Computed values

When VTiC in Cmmm is calculated with HISS, the calculated bandgap is 0.00 eV.

We ran HSE06 on ZnHgCd₂Se₄ in Cm (+1.6% equibiaxial strain in (001), other strain components zero) and found that its calculated bandgap is 1.02 eV.

When La₂MgSiO₆ in I4/m ((001)-plane biaxial strain: -2.4%) is calculated with HSE06, the calculated bandgap is 4.51 eV.

We ran HSE06 on Bi₄MgO₈ in P1̄ ((001)-plane biaxial strain: -2%) and found that its calculated bandgap is 2.07 eV.

When Zr₃S₂Se₂Te₂ in P3m1 is calculated with r²SCAN+D3(BJ), the calculated bandgap is 0.00 eV.

When YPd2Al3 in P6/mmm (on the lattice of YCu2Al3) is calculated with HSEsol, the calculated bandgap is 0.00 eV.

We ran PBEsol on W₃Nb₃Ge₂Si in P6̄2m and found that its calculated bandgap is 0.00 eV.

We ran MGGAC on ZrAg₂Cl₆ in R3̄ ((0001)-plane biaxial strain: -2%) and found that its calculated bandgap is 3.00 eV.

When RbAgSe in P4/nmm is calculated with HSE06, the calculated bandgap is 1.39 eV.

We ran optB88-vdW on In₂Zr₃Lu in P3̄m1 and found that its calculated bandgap is 0.00 eV.

We ran HSE12 on Al₄AsS₃ in I4/mmm and found that its calculated bandgap is 0.00 eV.

We ran HSE06 on Zn₂CsBO₃Cl₂ in R32 ((0001)-plane biaxial strain: -1.5%) and found that its calculated bandgap is 5.50 eV.

When Al₂O₃ in Cmc2₁ ((001)-plane biaxial strain: +1%) is calculated with HSE06, the calculated bandgap is 5.92 eV. Measurements on unstrained Al2O3 (phase not stated) find a band gap of 8.86 eV (perpendicular).

We ran HSE06 on Zn₂AuMgSe₄ in I4̄2m (+2.4% equibiaxial strain in (001), other strain components zero) and found that its calculated bandgap is 0.00 eV.

When ZnHgSe₂ in P3m1 is calculated with HSE06, the calculated bandgap is 0.61 eV.

When Sn₂Li₂AgCsS₄ in Cm (in the CsKLi₂Sn₂S₄ lattice) is calculated with PBE0, the calculated bandgap is 2.70 eV.

When Cd₄MgSe₅ in I4̄m2 (in the MgCd₄S₅ lattice) is calculated with N12-SX, the calculated bandgap is 2.26 eV.

We ran TM on V₄Ti₂CN₅ in P3m1 (in the Ti₂W₄CN₅ lattice) and found that its calculated bandgap is 0.00 eV.

We ran PBEsol on Au₂Ta in P6₃/mmc (in the TaRh₂ lattice) and found that its calculated bandgap is 0.00 eV.

We ran PBEsol on Y₂S₃ in P3̄m1 and found that its calculated bandgap is 1.61 eV. In experiments on Y2S3 (monoclinic, P21/m), the band gap is 2.58 eV.

We ran r²SCAN+D3(BJ) on Al₂GaBN₄ in I4̄ and found that its calculated bandgap is 3.68 eV.

We ran SCAN+rVV10 on rhombohedral FeBiO₃ in R3c ((0001)-plane biaxial strain: -1%) and found that its calculated bandgap is 1.79 eV.

When B₂Se₃ in Cmc2₁ is calculated with r²SCANh, the calculated bandgap is 2.69 eV.

When β-InSe (+0.5% uniaxial strain parallel to [112̄0]) is calculated with HSE06+D3, the calculated bandgap is 1.23 eV. In experiments on unstrained InSe (P63/mmc), the band gap is 1.34 eV (12 K, photoluminescence).